In6WO12 (R-3) / r2SCAN+rVV10 / atomic volume: 12 Å3/atom; vs experiment: volume = 12.19 Å³/atom (diffraction)
Sr4Ru4O11 (Pm) / r2SCAN / atomic volume: 13 Å3/atom
CaRhZn2 (Cmcm) / r2SCAN / atomic volume: 19 Å3/atom
Ag2GaBSe4 (I-4) / r2SCAN+rVV10 / atomic volume: 22 Å3/atom
NaYIrO4 (Pnma) / r2SCAN / atomic volume: 12 Å3/atom
La$_{35}$ScMo$_{6}$O$_{72}$ (P1) / r2SCAN / atomic volume: 16 Å3/atom
HgSnSe (Cmme) / HSE06+D3 / atomic volume: 25 Å3/atom
Cs3Hg2MnCl9 (R-3m) / r2SCAN+rVV10 / atomic volume: 29 Å3/atom
TiNb$_{2}$ (Cmcm) / PBEsol / atomic volume: 17 Å3/atom
FeGa3 (P42/mnm) / r2SCAN+rVV10 / atomic volume: 15 Å3/atom; vs experiment: volume = 16.07 Å³/atom (diffraction)
C40 VGe2 (P6422) / r2SCAN / atomic volume: 14 Å3/atom
MgAlH$_{5}$ (C222$_{1}$) / HSE06 / atomic volume: 9 Å3/atom
Ag$_{2}$CuSbS$_{4}$ (I$\bar{4}$) / HSE06 / atomic volume: 23 Å3/atom
Ba$_{3}$W$_{2}$O$_{9}$ (R$\bar{3}$c) / HSE06 / atomic volume: 15 Å3/atom; vs experiment: volume = 14.80 Å³/atom (diffraction)
α-ferric oxide (R$\bar{3}$c) / r2SCAN+U / atomic volume: 10 Å3/atom; vs experiment: volume = 10.06 Å³/atom (diffraction)
Ag$_{40}$SnSi$_{7}$O$_{32}$ (Cm) / HSEsol / atomic volume: 14 Å3/atom